Simulation summary

- tetragonal O1 Sc3 Sn1 [P4/mbm]: r²SCAN volume 17.7 Å³ per atom
- orthorhombic oxygen difluoride [Pnma]: r²SCAN+rVV10 volume 13.1 Å³ per atom
- rock salt tin arsenide: r²SCAN+rVV10 volume 23.4 Å³ per atom
- orthorhombic Ca1 O5 Zr2 [Cmcm]: r²SCAN volume 14.8 Å³ per atom
- Bi17In6GaO36 [P1], no spin: r²SCANh volume 16.2 Å³ per atom
- monoclinic As3 Bi4 Se1 [Pm]: r²SCAN+rVV10 volume 27.7 Å³ per atom
- cubic Ga26 N27 Pb1 [Fm-3m]: r²SCANh volume 9.5 Å³ per atom
- monoclinic C3 Sc2 V2 [C2/m]: r²SCAN+rVV10 volume 12.2 Å³ per atom
- KGe3As3 [Pbam]: r²SCAN volume 27.3 Å³ per atom
- cubic Co1 Sc2 Zn1 [Fm-3m]: r²SCAN volume 17.1 Å³ per atom
- Ba4PtTi3O12 [R-3m]: r²SCAN volume 13.6 Å³ per atom
- rhombohedral sodium cyanate [R3m]: r²SCAN volume 13.9 Å³ per atom [experimental value: volume 13.93 Å³/atom (diffraction)]
- orthorhombic Ba3 N4 W1 [Pbca]: r²SCAN volume 21.7 Å³ per atom
- cubic tungsten [Im-3m], no spin: r²SCAN volume 15.9 Å³ per atom [experimental value: W (Im-3m): volume 15.85 Å³/atom (diffraction)]
- orthorhombic S1 Se1 Si2 [Pmc2₁]: r²SCAN+D4 volume 20.6 Å³ per atom
- monoclinic La4 O18 Si5 W1 [Pm]: r²SCAN volume 14.4 Å³ per atom
- monoclinic Bi1 La1 O4 [C2/c]: HSE volume 14.7 Å³ per atom
- rhombohedral titanium aluminide [R-3m]: r²SCAN volume 16.8 Å³ per atom
- Rb2NbF6 [P-3m1]: r²SCAN volume 16.8 Å³ per atom [experimental value: volume 17.03 Å³/atom (293 K, diffraction)]
- Ga4GeSb2Te [I-42m]: r²SCAN+rVV10 volume 27.4 Å³ per atom
- triclinic C2 Cl9 Sc5 [P-1]: r²SCAN volume 23.0 Å³ per atom
- monoclinic Ca3 O4 Sr1 [C2/m]: r²SCAN volume 14.6 Å³ per atom
- triclinic Ni36 O40 Rh1 Zn3 [P-1]: HSE volume 9.2 Å³ per atom
- rhombohedral In1 Te3 Y1 [R3m]: r²SCAN volume 36.5 Å³ per atom